First-principles data

According to DFT-PBE, Li5PS4Cl2 in Amm2 (+0.5% biaxial strain in the (001) plane) has an electron effective mass of 1.28 mₑ.

According to revPBE, AuHf$_{2}$ in #139 (+1.5% equibiaxial strain in (001)) has an average volume per atom of 21.0 Å^3/atom. When unstrained AuHf2 (I4/mmm) is measured, the volume is 20.19 Å³/atom (diffraction).